DFT results

According to LDA, BaNiBr<sub>6</sub> (space group R-3m) has a calculated electronic band gap of 0.00 eV.
According to rVV10, CuAgN2C2O2 (space group C2/m) has an E<sub>f</sub> of 0.27 eV/atom.
According to LDA, AgScSe<sub>2</sub> (space group R-3m) has a calculated electronic band gap of 0.49 eV.
According to r2SCAN, CoSnCl<sub>4</sub>F<sub>2</sub> (space group P-1) has a bulk modulus B<sub>0</sub> of 31 GPa.
According to PBEsol, GePb<sub>3</sub> (space group I-42d) (remark: without LO-TO splitting) has a highest Γ-point phonon frequency of 174 cm-1.
At the r2SCAN level, InGa4BP6 (space group P3m1) shows an E<sub>f</sub> of -0.32 eV/atom.
At the PBEsol level, Ga<sub>5</sub>As<sub>3</sub>Se<sub>3</sub> (space group Pmm2) shows a transverse elastic wave velocity in the polycrystal of 2.297 km/s and a Debye temperature from elastic constants of 264.5 K.
At the r²SCAN+rVV10 level, SnW<sub>4</sub>S<sub>3</sub>Se<sub>7</sub> (space group P3m1) shows an E<sub>f</sub> of -0.36 eV/atom.
According to PBEsol, GeS<sub>2</sub> (space group P3<sub>1</sub>21) (+1.5% (0001) biaxial strain) has an atomic volume of 23.2 A^3/atom. When unstrained GeS2 (I-42d) is measured, the volume is 22.88 Å³/atom (diffraction).
At the PBEsol level, LiVTe<sub>2</sub> (space group P6<sub>3</sub>/mmc) shows an atomic volume of 20.8 A^3/atom.
According to PBEsol, VMo<sub>3</sub>Cu<sub>4</sub>Al<sub>4</sub> (space group I4mm) (under 16 GPa) has a D(E) averaged from about 0.4 eV below to about 0.4 eV above E<sub>F</sub> of 0.479 states/eV per atom.
At the PET-OMat-S (machine-learned potential) level, Ti<sub>6</sub>ZnSi (space group P-6m2) shows an atomic volume of 15.9 A^3/atom.